Simulation summary

With PET-OMAD-S (machine-learned potential), we obtain for LaCa₂CP in P4mm, #99 a single-crystal elastic constant C44 of 20.82 GPa, a Poisson's ratio (Hill) of 0.313, a longitudinal sound speed in the polycrystalline material of 4.547 km s⁻¹, an isotropic aggregate VS of 2.372 km s⁻¹ and a Debye temperature from elastic wave velocities of 272.0 K. Calculations on TaNb₂VO₁₀ (tantalum niobium vanadium oxide) in Amm2, #38 with PBEsol yield a distance from O to its farthest first-shell neighbor of 1.998 angstrom. Calculations on MgCd3O4 in P3m1 with r2SCAN yield a formation energy per atom of -1.58 eV per atom. With GFN1-xTB (tight binding), we obtain for ordered W₀.₅Mo₀.₅S₂ in P-6m2, #187 (remark: doubtful: it relaxed to a cell whose proportions differ from the given one's by over 8%) a bulk modulus B of 59 GPa. Calculations on hexagonal WC in P-6m2 with PBEsol yield a volume per atom of 10.3 Å3/atom. In experiments on it, the volume is 10.38 Å³/atom (300 K, diffraction). Calculations on Y₂ScInN₄ (yttrium scandium indium nitride) in I4/mmm, #139 with PET-OMat-S+D3(BJ) (machine-learned potential) yield a volume per atom of 13.3 Å3/atom. Calculations on Bi-II with r2SCAN (remark: doubtful) yield an avg. Fermi velocity vF of 11.40 10⁵ m/s. With rigid-ion Morse (force field), we obtain for Sn₂GeSiO₈ in P1, #1 a volume per atom of 10.4 Å3/atom. With revPBE, we obtain for HgZnSTe in P3m1 a volume per atom of 29.5 Å3/atom. With PBEsol, we obtain for InGaPSb in P3m1 (+1% biaxial strain in the (0001) plane) an average DOS within approximately ±0.2 eV of the Fermi level of 0.149 states/eV per atom, an energy relative to the unstrained structure of 1.598 meV per atom, an average in-plane stress (tensile positive) of 0.994 GPa and an avg. Fermi velocity vF of 3.304 10⁵ m/s. Calculations on the Ag-In compound AgIn in P4/mmm, #123 (started as Cmmm) with r2SCAN yield a computed band gap of 0.00 eV. With r2SCAN, we obtain for Zr₃SiO₈ in P-43m, #215 a volume per atom of 10.6 Å3/atom. With SevenNet-0 (machine-learned potential), we obtain for NiCuMg in P3m1 a wavenumber of the lowest-lying optical phonon at the Brillouin zone centre (negative if imaginary) of 62.98 1/cm. Calculations on Ti2AlC MAX phase in P63/mmc with PBEsol yield an average DOS within approximately ±0.2 eV of the Fermi level of 0.349 states/eV per atom. Calculations on ordered In₀.₅Al₀.₅N in P3m1, #156 (-1% uniaxial strain along [0001]) with HSE06@PBE yield a computed direct gap Eg,dir of 2.136 eV. Experiment gives In0.5Al0.5N (alloy, wurtzite, P63mc) an optical gap of 2.56 eV (film, sputtered on sapphire, degenerate n-type 10^20-10^21 cm-3, Burstein-Moss shifted). With PBE, we obtain for InAlO₃ (indium aluminum oxide) in R32, #155 (remark: doubtful: it includes the strain energy of another functional's geometry) a formation energy per atom of -2.17 eV per atom.